Calculated properties

Crystal, Symmetry, System, Functional, Remark, Result, observed
rhombohedral BiBa2SbO6, -, biaxially strained by +0.5% in the (0001) plane, HSE06, -, "calculated smallest direct gap 3.980 eV; median energy of the optical transitions 8.995 eV; energy relative to the unstrained cell 0.457 meV/atom; mean in-plane stress, positive in tension 1.159 GPa", -
Cu3SbS4, "Amm2, #38", Ima2 site ordering, HSE06, doubtful: a label or description may not fit the structure that was computed, density of states within about 0.4 eV of the Fermi level 0.326 states/eV per atom, -
FeRb2O4, "Cmcm, #63", nonmagnetic calculation, AM05, -, volume 19.6 Å³ per atom, -
CePtPO, P4/nmm, at 8 GPa, r²SCAN, -, change in volume -6.834 %, -
In3P2As, "Immm, #71", -, RPA@r2SCAN, -, energy of formation -0.06 eV per atom, -
ordered Mg0.25Cd0.25Zn0.5S, "R3m, #160", biaxially strained by -0.75% in the (0001) plane, PBEsol, -, calculated smallest direct gap 1.587 eV, -
PdNi3Nb8, "C2/m, #12", -, MACE-MPA-0 (machine-learned potential), -, volume 16.0 Å³ per atom, -
ordered Hf0.5Zr0.5Sb0.5P0.5, "P-6m2, #187", lattice parameters set to HfZrAsP values, WC, -, calculated band gap 0.00 eV, -
Te2SeSO8, "Cm, #8", "ε = +1% along [010], all other strain components zero", GW (G0W0 from r2SCAN), -, calculated smallest direct gap 4.680 eV, -
ordered Mg0.25Zn0.75Se, "P3m1, #156", -, vdW-DF-cx, -, hole mass (harmonic mean over directions) 0.314 m_e, -
C5H5Br5, P21/c, at 8 GPa, r2SCAN+D3(BJ), -, volume 12.5 Å³ per atom, "C5H5Br5 (P21/c) at ambient pressure: volume 16.50 Å³/atom (150 K, diffraction)"
Bi2Sc2Rb2S, "I4/mmm, #139", -, r2SCAN+rVV10, -, density 5.174 g/cm³; mean distance to the nearest neighbour 2.924 Å; lattice constant a 4.960 Å; lattice constant c 18.55 Å; mean distance from the Rb site to its 5 nearest neighbours 3.679 Å, -